compound & space group & case & lab value & method & remark & result \\
\hline
trigonal ordered NbWS₀.₅Se₃.₅ & #156 & - & - & PBE & - & density of states within about 0.4 eV of the Fermi level 0.385 states/eV per atom \\
rhombohedral SnSb₂O₆ & #146 & - & - & PBEsol & - & lattice constant a 5.641 Å; lattice constant c 14.73 Å; density 5.623 g/cm³; mean distance to the nearest neighbour 2.039 Å \\
LaAuSi & I41md & - & - & SevenNet-0 (machine-learned potential) & - & bulk modulus 89 GPa \\
tetragonal Ni₆FeMn & #123 & - & - & SevenNet-0 (machine-learned potential) & - & shear modulus (Hill average) 58.67 GPa; Young's modulus (Hill average) 157.1 GPa; elastic constant C11 260.9 GPa; elastic constant C12 104.5 GPa; elastic constant C13 131.2 GPa; elastic constant C33 213.0 GPa \\
trigonal Mg₆S₅Se & #156 & - & - & PBE+rVV10L & - & mean electron mass 0.24 m_e \\
NiAs-type SnPt & - & - & - & PBEsol & without LO-TO splitting & top optical phonon 191 cm-1 \\
KScHf2O6 & Amm2 & at 10 GPa & - & r2SCAN & - & volume 12.9 Å³/atom \\
tetragonal Ca₃H₂I₄ & #139 & - & - & r2SCAN & - & theoretical smallest direct gap 3.240 eV \\
Dy7Co3B8 & P6/mmm & - & - & PBE & - & energy of formation -0.23 eV/atom \\
trigonal PtCu₄Co₃ & #156 & - & - & PW91 & - & density of states within about 0.2 eV of the Fermi level 0.606 states/eV per atom; spin polarisation near the Fermi level -45.54 %; largest spin moment on one atom 1.680 μB \\
hexagonal Zn₅Ce & #191 & - & - & r2SCAN & doubtful & density of states within about 0.2 eV of the Fermi level 0.627 states/eV per atom; spin polarisation near the Fermi level 45.65 % \\
cubic ZrFeLa₂S₆ & #225 & - & - & HSEsol & - & theoretical band gap 1.36 eV \\
hexagonal ordered ZrSe₀.₅Te₁.₅ & #187 & P3m1 order with 15% unlike pairs & - & PBE+D3(BJ) & - & volume 27.9 Å³/atom \\
KAlSiO4 & P31c & - & K2Al2Si2O8 (phase not stated): formation enthalpy -4217.1 kJ/mol (298 K) & rSCAN & - & energy of formation -3.08 eV/atom \\
rhombohedral Hf₅SiN₈ & #166 & - & - & LDA & doubtful & hole mass (harmonic mean over directions) 0.607 m_e \\
monoclinic ordered W₀.₅Mo₀.₅Se₁.₇₅Te₀.₂₅ & #8 & +1.5% biaxial strain in the (100) plane & - & LDA & - & theoretical smallest direct gap 1.075 eV \\
hexagonal Sn₂InNi & #187 & - & - & r2SCAN & doubtful & density of states within about 0.2 eV of the Fermi level 0.582 states/eV per atom \\
AlB2-type molybdenum diboride & - & - & formation enthalpy -96.2 kJ/mol (hexagonal, 298 K) & RPBE & doubtful: it includes the strain energy of another functional's geometry & energy of formation -0.28 eV/atom \\
hexagonal In₃Au & #194 & - & - & PBEsol & - & density 9.660 g/cm³; mean distance to the nearest neighbour 2.923 Å; lattice constant a 6.936 Å; lattice constant c 4.468 Å; shortest distance from Au to another atom 2.923 Å \\
tetragonal PbSnGe₂ & #115 & -0.5% biaxial strain in the (110) plane & - & PW91 & doubtful & density of states within about 0.2 eV of the Fermi level 0.129 states/eV per atom \\
tetragonal SnTiSr₂O₆ & #87 & - & - & PBE & - & volume 12.9 Å³/atom \\
trigonal ordered HfPtS₀.₅Se₃.₅ & #156 & - & - & PBE+D3(BJ) & - & density of states within about 0.4 eV of the Fermi level 0.154 states/eV per atom \\
SnS2 & Fd-3m & - & SnS2 (P-3m1): smallest direct gap 2.88 eV (optical measurement) & HSE06@PBE & - & theoretical smallest direct gap 2.093 eV \\
tetragonal CdSnS₂ & #99 & - & - & rev-vdW-DF2 & - & density 5.017 g/cm³; mean distance to the nearest neighbour 2.644 Å; lattice constant a 5.032 Å; lattice constant c 3.859 Å; mean distance from the Cd site to its 4 nearest neighbours 2.585 Å \\
InGaSb2 & P3m1 & -3% biaxial strain in the (0001) plane, other dimensions held & - & PBE & - & lowest optical phonon at the zone centre (negative if imaginary) 27.86 cm⁻¹ \\
tetragonal InSi₂VO₈ & #119 & - & - & HSE06 & - & theoretical smallest direct gap 2.601 eV \\
hexagonal ordered Sn₀.₅Ge₀.₅ & #194 & - & - & PET-OMAD-S (machine-learned potential) & - & volume 23.6 Å³/atom \\
SnZrSe₄ & - & sheet, on the lattice of TiSnSe4 & - & PBEsol & - & density of states within about 0.2 eV of the Fermi level 0.185 states/eV per atom \\
orthorhombic B₄N₃As & #25 & on the lattice of B4N3P & - & vdW-DF-cx & doubtful: the gap is so narrow that the bands may be crossed or inverted & theoretical band gap 0.02 eV \\
WC-type vanadium nitride & - & - & - & r2SCAN & doubtful & density of states within about 0.2 eV of the Fermi level 0.120 states/eV per atom \\
NbSe₂ (niobium diselenide) & - & sheet, +2% uniaxial strain along a shortest lattice vector, other dimensions held & - & PBEsol & - & theoretical band gap 0.00 eV \\
Ta2VN3 & Immm & - & - & revPBE & doubtful: it includes the strain energy of another functional's geometry & energy of formation -0.95 eV/atom \\